DFT results

TiO2 (titanium(IV) oxide) [Imma], at a (100) biaxial strain of +3% by PBE0 => calculated widest DOS gap near the Fermi level EF 4.491 eV, calculated ε(lowest unoccupied) − ε(highest occupied) 4.491 eV; vs experiment: unstrained TiO2 (anatase, I41/amd): band gap 3.2 eV
In2GaAlO6 [P-6m2] by PBE+D3(BJ) => calculated widest DOS gap near the Fermi level EF 1.864 eV, calculated ε(lowest unoccupied) − ε(highest occupied) 1.864 eV
MgO (magnesium monoxide) [Fm-3m] by r2SCAN+D4 => calculated widest DOS gap near the Fermi level EF 5.761 eV, calculated ε(lowest unoccupied) − ε(highest occupied) 5.761 eV; vs experiment: band gap 7.7 eV (approximate)
HfZr3O8 [Pmm2], Ti substituting for Zr (site 2 of 2), 1 in 6 by GGA-PBEsol => calculated widest DOS gap near the Fermi level EF 3.359 eV, calculated ε(lowest unoccupied) − ε(highest occupied) 3.359 eV
GaAlO3 [P-1], cadmium replacing aluminum (Cd(Al)), site fraction 1/6 by GGA-PBEsol => calculated widest DOS gap near the Fermi level EF 2.732 eV, calculated ε(lowest unoccupied) − ε(highest occupied) 0.000 eV; vs experiment: GaAlO3 (alloy, R-3c): band gap 6.45 eV (film, XPS energy-loss onset)
InGa5P6 [P3m1], aluminum replacing gallium (Al(Ga)) (site 3 of 5), site fraction 1/15 by HSE06@PBE => calculated widest DOS gap near the Fermi level EF 1.729 eV, calculated ε(lowest unoccupied) − ε(highest occupied) 1.729 eV
LaTaO4 (lanthanum orthotantalate) [C2/c], neutral oxygen vacancy (V(O)) (4-fold site), 24-atom supercell by r²SCAN => calculated widest DOS gap near the Fermi level EF 2.719 eV, calculated ε(lowest unoccupied) − ε(highest occupied) 1.489 eV
alpha-quartz silicon(IV) oxide [P3121], neutral silicon vacancy (V(Si)), 27-atom supercell by GGA-PBEsol => calculated widest DOS gap near the Fermi level EF 3.822 eV, calculated ε(lowest unoccupied) − ε(highest occupied) 0.205 eV; vs experiment: undoped SiO2 (quartz, P3121): band gap 9.0 eV (approximate)
Ge2AsP, silicon replacing arsenic (Si(As)) (site 3 of 3) in a sheet, dopant: Si, 16.7% by HSE03 (remark: doubtful) => calculated widest DOS gap near the Fermi level EF 0.942 eV
GeSi2N4 [Pm] by HSE06 => calculated widest DOS gap near the Fermi level EF 5.165 eV, calculated ε(lowest unoccupied) − ε(highest occupied) 5.165 eV
La4MgOS6 [P63mc] by r²SCAN => calculated widest DOS gap near the Fermi level EF 3.175 eV, calculated ε(lowest unoccupied) − ε(highest occupied) 3.175 eV
Al4Se3S [P3m1], zinc replacing aluminum (Zn(Al)) (site 4 of 4), site fraction 1/16 by r2SCAN+D3(BJ) => calculated widest DOS gap near the Fermi level EF 1.122 eV, calculated ε(lowest unoccupied) − ε(highest occupied) 0.000 eV
CdPtF6 [R-3] by HSE06 => calculated widest DOS gap near the Fermi level EF 4.429 eV, calculated ε(lowest unoccupied) − ε(highest occupied) 4.429 eV
Al2PAs [P3m1], neutral phosphorus vacancy (V(P)), 36-atom supercell by PBE+rVV10L => calculated widest DOS gap near the Fermi level EF 0.593 eV, calculated ε(lowest unoccupied) − ε(highest occupied) 0.000 eV
SiC (carborundum) [I-4m2], at a (001) biaxial strain of +1% by GGA-PBE => calculated widest DOS gap near the Fermi level EF 1.187 eV, calculated ε(lowest unoccupied) − ε(highest occupied) 1.187 eV; vs experiment: unstrained SiC (α, P63mc): band gap 3.1 eV (0 K)
KRb3Se2Br6Cl6 [R3m] by PBE+D3(BJ) => calculated widest DOS gap near the Fermi level EF 1.956 eV, calculated ε(lowest unoccupied) − ε(highest occupied) 1.956 eV